Calculated properties

Task: estimate the DD-RSH-CAM with spin-orbit coupling result for LiCaCuSiS4 (space group #14).
Answer: calculated band gap 4.49 eV

Q: What does hybrid DFT (HSE06) give for NaPbZrVO6 (space group #160)?
A: The calculated band gap is 2.91 eV.

Q: What does r²SCAN+U give for Mn2HfO6 (space group P-31m)?
A: The calculated band gap is 2.36 eV.

Task: estimate the DFT (r2SCAN) result for Fe2AlS4 (space group #227).
Answer: calculated band gap 0.00 eV

Task: estimate the DD-r²SCANH with spin-orbit coupling result for ordered Hg0.5Zn0.5Se0.5S0.5 (space group #24).
Answer: calculated band gap 1.33 eV

Task: estimate the HSE06+D3 result for CdInGaSnP4 (space group #82).
Answer: calculated band gap 1.76 eV

Task: estimate the r²SCAN+rVV10 result for Sb4O5Cl2 (space group #14).
Answer: calculated band gap 2.91 eV
When it is measured, the band gap is 3.38 eV (monoclinic, powder, UV-vis diffuse reflectance).

Task: estimate the hybrid DFT (HSE06) result for Hg3FeS4 (space group #25).
Answer: calculated band gap 0.97 eV

Task: estimate the hybrid DFT (HSE06) result for tetragonal perovskite TiSnO3 (space group #99).
Answer: calculated band gap 2.13 eV
Experiment gives TiSnO3 (R-3) a band gap of 1.82 eV (powder, diffuse reflectance).

Task: estimate the DD-RSH-CAM result for AlBO3 (space group C2/m).
Answer: calculated band gap 10.62 eV

Q: What does GW (G₀W₀@r²SCAN) give for aluminium telluride (space group #44) (start: r²SCAN)?
A: The calculated band gap is 2.20 eV.
When Al2Te3 (phase not stated) is measured, the band gap is 2.4 eV.

Q: What does hybrid DFT (HSE06) give for ZnSb2 (space group #61)?
A: The calculated band gap is 0.88 eV.

Task: estimate the hybrid DFT (HSE06) result for Cd2InAlSb2Te2 (space group C2).
Answer: calculated band gap 1.27 eV

Q: What does hybrid DFT (HSE06) give for Ag3TaTe4 (space group #215)?
A: The calculated band gap is 1.91 eV.

Q: What does r²SCAN+U give for Ni11V2O16 (space group #8)?
A: The calculated band gap is 0.66 eV.

Task: estimate the DFT (r2SCAN) result for MgSnVO3F3 (space group #29).
Answer: calculated band gap 0.85 eV